Calculated properties

With GGA-PBEsol, we obtain for ZnMgFeH6 (space group F-43m) a bulk modulus of 96 GPa.
Calculations on CrFe3O6 (space group R3) with rSCAN yield a magnetic moment of 0.20 μB/atom.
Calculations on GaNbC2 (space group P63mc, hexagonal) (-1.5% (11-20) biaxial strain) with MACE-MPA-0 (machine-learned potential) (remark: doubtful: it relaxed to a cell whose proportions differ from the given one's by over 8%) yield a volume of 12.7 Å³/atom.
Calculations on TeBr2 (space group P42/mnm, tetragonal) (under 2 GPa) with r²SCAN+D4 yield a volume of 36.6 Å³/atom.
Experiment gives unstrained Ni6BSi2 (P-62m) a volume of 10.38 Å³/atom (diffraction). With PET-MAD-S 1.6 (machine-learned potential), we obtain for Ni6BSi2 (space group P-62m, hexagonal) (+0.8% axial strain in the [0001] direction) a volume of 10.0 Å³/atom.
With PET-OMAD-S (machine-learned potential), we obtain for Ru2Rh (space group Cmcm, orthorhombic) (under biaxial strain of -3% in the (100) plane, other dimensions fixed) an energy relative to the unstrained cell of 63.07 meV/atom and a mean in-plane stress, positive in tension of -27.35 GPa.
With SevenNet-l3i5+D3(BJ) (machine-learned potential), we obtain for HO (space group P41212) an elastic constant C44 of 9.95 GPa and a Poisson's ratio (Hill average) of 0.208.
Calculations on Sc3Y2N5 (space group I4/mmm) with GGA-PBEsol yield a density of 5.081 g/cm³, a mean distance to the nearest neighbour of 2.234 Å, a lattice constant a of 3.292 Å, a lattice constant c of 23.08 Å and a mean distance from the Y site to its 6 nearest neighbours of 2.365 Å.
With vdW-DF-cx, we obtain for ordered In0.2Ga0.4Al0.4P (space group Imm2, orthorhombic) (-2.4% (010) biaxial strain) an electron effective mass of 0.31 m_e.
With GGA-PBEsol, we obtain for ordered Sn0.5Ge0.5O2 (space group P2/c, monoclinic) (-2.4% (100) biaxial strain) a volume of 10.3 Å³/atom.
Calculations on Mg2CuGeO4 (space group Cm) with LDA yield a calculated band gap of 0.00 eV.
In experiments on unstrained AlAs (zinc blende, F-43m), the band gap is 2.15 eV (300 K, indirect). With PBE0, we obtain for wurtzite AlAs (space group P63mc) (+3% biaxial strain in the (0001) plane) a calculated band gap of 2.54 eV.
With LDA, we obtain for LiTlCl3 (space group Fm-3m) a volume of 31.1 Å³/atom.
With GGA-PBEsol, we obtain for WTiO4 (space group Cmmm) (+0.5% uniaxial strain along [001]) a longest distance from Ti to its first shell of neighbours of 1.995 Å and a mean transverse strain of -0.147 %.
With SCAN, we obtain for PdCo2B (space group Pnma, orthorhombic) a density of states within about 0.4 eV of the Fermi level of 0.568 states/eV per atom, a spin polarisation near the Fermi level of -46.70 % and a largest spin moment on one atom of 1.536 μB.
Calculations on NaMnF3 (space group Pm-3m) with PBEsol0 (remark: not the ground state) yield a largest spin moment on one atom of 4.647 μB.
Calculations on ordered SnS0.5Se0.5 (space group R-3m, rhombohedral) (under biaxial strain of -1.5% in the (11-20) plane, other dimensions fixed) with GGA-PBEsol yield a mean distance to the nearest neighbour of 2.859 Å, a shortest distance from S to its first shell of neighbours of 2.837 Å and a longest distance from S to its first shell of neighbours of 2.861 Å.
Calculations on NiP3 (space group Im-3) with r²SCAN yield a density of states within about 0.4 eV of the Fermi level of 0.405 states/eV per atom.
Calculations on GeSSe (space group P3m1, trigonal) with r²SCAN+D3(BJ)-ATM yield a formation energy of -0.24 eV/atom.
In the lab, unstrained ZnO (P63mc) shows a volume of 11.90 Å³/atom (298 K, diffraction). With GGA-PBE, we obtain for wurtzite ZnO (space group P63mc) (+1.5% biaxial strain in the (0001) plane) a volume of 12.6 Å³/atom.
With GGA-PBE, we obtain for LiZn3B (space group P6/mmm, hexagonal) (under 9 GPa) a change in volume of -10.16 %.
Experiment gives unstrained Co (P63/mmc) a volume of 11.07 Å³/atom (diffraction). With GGA-PBEsol, we obtain for hcp Co (space group P63/mmc, hexagonal) (-1% axial strain in the [0001] direction) a volume of 10.3 Å³/atom.
With GGA-PBEsol, we obtain for TiFeTe4 (space group P2/m, monoclinic) (remark: not the ground state) a mean distance from the Fe site to its 6 nearest neighbours of 2.590 Å.
With GGA-PBE, we obtain for Sc2InN3 (space group Immm, orthorhombic) (-2.4% (001) biaxial strain) a calculated smallest direct gap of 1.455 eV.